compound  space group  case  method  remark  ΔE_f [eV/atom]  lab value
CdAl2SiO6  P-6m2, No. 187  -  DFT (PBEsol)  -  -2.02  -
CoMn3B2  Fmm2  -  DFT (PBEsol)  doubtful: it includes the strain energy of another functional's geometry  -0.41  -
Sc3Al2GaN6  C2/m, No. 12  -  MACE-MPA-0 (machine-learned potential)  -  -1.26  -
α-MnTe  P63/mmc, No. 194  -  DFT-LDA  not the ground state; doubtful: it includes the strain energy of another functional's geometry  0.26  formation enthalpy = -109 kJ/mol (at 298 K, from electromotive forces at 300–450 K)
Na4FeB2O6  Pnnm, No. 58  -  PBE+U  -  -2.21  -
Pb2SnRuO6  P4/mmm, No. 123  -  SevenNet-0 (machine-learned potential)  -  -1.16  -
Co2OS  P-4m2, No. 115  spins ferromagnetic  r2SCAN meta-GGA  doubtful: it includes the strain energy of another functional's geometry  -0.47  -
Ga2Ir  P4/mmm  -  DFT (PBEsol)  -  -0.28  -
ZrMoSi4  P2, No. 3  -  DFT-LDA  doubtful: it includes the strain energy of another functional's geometry  -0.57  -
CoNiSi  F-43m, No. 216  -  SevenNet-l3i5 (machine-learned potential)  -  -0.12  -
MnCd  Pm-3m  -  DFT (PBE)  not the ground state  0.32  -
Mo5Ni  P-6m2, No. 187  -  DFT (PBEsol)  -  0.34  -
HfZrTiN3  C2/c, No. 15  -  r2SCAN meta-GGA  -  -1.89  -
ZrGe2SiO8  Immm, No. 71  -  SevenNet-l3i5+D3(BJ) (machine-learned potential)  -  -2.25  -
Y2CoGa8  P4/mmm, No. 123  -  DFT-LDA  doubtful: it includes the strain energy of another functional's geometry  -0.54  -
LuTaO4  I-4m2  -  DFT (PBE)  -  -3.24  -